Simulation summary

Zr6Al2CO (C2/m) (+1.2% biaxial strain in the (001) plane) was studied in SevenNet-0 (machine-learned potential), where its atomic volume equals 18.0 A^3/atom.
In experiments on InPS4 (I-4), the C11 is 43.68 GPa (Brillouin scattering), the C12 is 8.9 GPa (Brillouin scattering) and the C13 is 23.8 GPa (Brillouin scattering). Within LDA, InPS4 (I-4) is found to have a GH of 14.32 GPa, a Young's modulus E in the Hill approximation of 36.59 GPa, a stiffness matrix element C11 of 44.25 GPa, a stiffness matrix element C12 of 10.09 GPa and a stiffness matrix element C13 of 25.69 GPa.